First-principles data

compound; space group; lab value; theory; cell volume per atom [Å3/atom]
defect chalcopyrite cadmium aluminum selenide; I-4; volume = 25.20 Å³/atom (diffraction); DFT (PBE); 27
ZrO2 (zirconium oxide); Pmma; ZrO2 (P21/c): volume = 11.70 Å³/atom (diffraction); DFT (PBE); 23
MgMnAs; P4/nmm; -; DFT (r2SCAN); 17
Au3Zn; I4/mcm; Au3Zn (Cmce): volume = 16.26 Å³/atom (diffraction); DFT (r2SCAN); 17
Y2SiS; R-3m; -; r²SCAN+rVV10; 23
Fe2OCl4·4H2O; P-42m; -; r²SCAN+rVV10; 15
Sm3CBi; Pm-3m; -; DFT (r2SCAN); 26
Li2Fe2OSe3; Pc; -; DFT (r2SCAN); 19